CrIr2Ni9 (space group P4/mmm) / WC / electronic density of states near the Fermi level (within about 0.4 eV) 1.692 states/eV per atom / spin polarisation in the vicinity of the Fermi level 12.95 % / maximum local spin moment 2.188 μB
Mg3RuPd2InGa2 (space group Amm2) / DFT-PBEsol / electronic density of states near the Fermi level (within about 0.2 eV) 0.371 states/eV per atom / arithmetic mean of the Voigt and Reuss shear moduli 40.10 GPa / polycrystalline Young's modulus (Hill) 106.2 GPa / Poisson's ratio from the Hill-averaged bulk and shear moduli 0.324 / polycrystalline longitudinal sound velocity 4.662 km/s / transverse elastic wave velocity in the polycrystal 2.378 km/s
C4H6I2N2Zn (space group Cmcm), at 4 GPa / rVV10 / min. optical phonon freq. at Γ (imag. as negative) -262.2 cm⁻¹
C2H6N10O2 (space group P-1), -2% biaxial strain in the (001) plane / TASK (remark: doubtful) / directional harmonic mean hole mass ⟨1/mh*⟩⁻¹ 4.748 m_e
Sc6CrIr5 (space group Immm), at 3 GPa / DFT-PBEsol / mean atomic volume 16.1 Å³ per atom
SnS2, sheet, +3% biaxial strain in its plane / DFT-PBEsol / electron affinity 5.37 eV
Rb6O2ClBr (space group Cmmm) / DFT-r2SCAN / directional harmonic mean hole mass ⟨1/mh*⟩⁻¹ 1.309 m_e
Ta2WSi3C6 (space group P3m1) / PET-OMat-S (machine-learned potential) / min. optical phonon freq. at Γ (imag. as negative) 51.82 cm⁻¹
RbGaBiH (space group P3m1) / SG4 / computed energy band gap 0.00 eV
rock-salt ZrN (space group Fm-3m) / DFT (LDA) / E_f -2.20 eV/atom [experiment: formation enthalpy = -365.3 kJ/mol (298 K, NIST-JANAF thermochemical tables)]
Mg3La4Ge (space group P4/mmm) / DFT-PBEsol / electronic density of states near the Fermi level (within about 0.2 eV) 0.946 states/eV per atom
CaHfN2 (space group I41/amd) / DFT-HSE06 / computed direct band gap 1.078 eV / directional harmonic mean hole mass ⟨1/mh*⟩⁻¹ 0.408 m_e